DFT results

PBEsol run on Ni3Zn3Ga (R-3m) finished: resistivity at 300 K = 14.9 μΩ cm
PBEsol run on TiPtSi (P6_3mc) finished: resistivity at 300 K = 49.5 μΩ cm
r²SCAN run on La4Se3S (Pm-3m) finished: resistivity at 300 K = 21.9 μΩ cm
PBEsol run on Au, biaxially strained by +3% in the (111) plane, cell otherwise fixed finished: resistivity at 300 K = 3.6 μΩ cm [experiment: unstrained Au (Fm-3m): resistivity = 2.35 μΩ cm (bulk)]
PBEsol run on CaCu3Si (I4mm), on the lattice of CaPt3Si finished: resistivity at 300 K = 22.0 μΩ cm
PBEsol run on NiGe (P2_13) (remark: doubtful) finished: resistivity at 300 K = 50.0 μΩ cm [experiment: NiGe (Pnma): resistivity = 13.5 μΩ cm (film, 73 nm, 295 K)]
PBEsol run on ZrSe (P63/mmc) finished: resistivity at 300 K = 27.6 μΩ cm
r²SCAN run on V3Au (Cmmm) finished: resistivity at 300 K = 51.8 μΩ cm
PBEsol run on Ta2ZrN3 (Ima2), at the lattice parameters of Ta2NbN3 finished: resistivity at 300 K = 27.2 μΩ cm
PBEsol run on LaNi4Al (Cmmm) finished: resistivity at 300 K = 18.3 μΩ cm
r²SCAN run on W2NbCN2 (Imm2), at the lattice parameters of Ta2NbCN2 finished: resistivity at 300 K = 31.9 μΩ cm
r²SCAN run on SrPt4In (F-43m) finished: resistivity at 300 K = 30.1 μΩ cm
r²SCAN run on Hf2Zr2CN3 (P-3m1) finished: resistivity at 300 K = 24.6 μΩ cm
r²SCAN run on Ta4AlGa (I422) (remark: doubtful) finished: resistivity at 300 K = 56.5 μΩ cm
PBEsol run on Ti3MoAl2 (P-3m1) (remark: doubtful) finished: resistivity at 300 K = 64.2 μΩ cm
PBEsol run on NbNiSi (P4/nmm) finished: resistivity at 300 K = 23.2 μΩ cm
PBEsol run on Ta2Hf2Ru (I4/mmm) finished: resistivity at 300 K = 49.4 μΩ cm
r²SCAN run on PtPd3 (Pmm2) finished: resistivity at 300 K = 23.5 μΩ cm
r²SCAN run on RuCoNiAl3 (P4mm), +2% biaxial strain in the (001) plane, other dimensions held finished: resistivity at 300 K = 9.9 μΩ cm
PBEsol run on B20 PtAl finished: resistivity at 300 K = 23.9 μΩ cm [experiment: resistivity = 51 μΩ cm (cubic chiral B20 (FeSi type), single crystal, 300 K, electrical transport)]
PBEsol run on ZrCdCu (P-6m2) finished: resistivity at 300 K = 41.0 μΩ cm
r²SCAN run on LaIrAsO (P4/nmm) finished: resistivity at 300 K = 61.2 μΩ cm
r²SCAN run on Hf2NbCN (R3m) finished: resistivity at 300 K = 38.8 μΩ cm
PBEsol run on ScCo2Si2 (I4/mmm) finished: resistivity at 300 K = 16.4 μΩ cm
r²SCAN run on SrAgPtSi2 (I-4m2) finished: resistivity at 300 K = 23.0 μΩ cm
PBEsol run on Mg3Rh2Ni (Cmmm) finished: resistivity at 300 K = 6.0 μΩ cm
PBEsol run on Ba2Mg3Zn (R-3m) (remark: doubtful) finished: resistivity at 300 K = 141.3 μΩ cm
PBEsol run on HfTaCSb (P6_3mc), at the lattice parameters of HfZrCSb finished: resistivity at 300 K = 28.9 μΩ cm
r²SCAN run on TaCuZn2 (P4/mmm) finished: resistivity at 300 K = 9.2 μΩ cm
r²SCAN run on Au6In (P4/mmm) finished: resistivity at 300 K = 14.4 μΩ cm
PBEsol run on SrScPt2Ga4 (Amm2) finished: resistivity at 300 K = 42.2 μΩ cm
r²SCAN run on HfTi3N4 (Pmmm) finished: resistivity at 300 K = 24.8 μΩ cm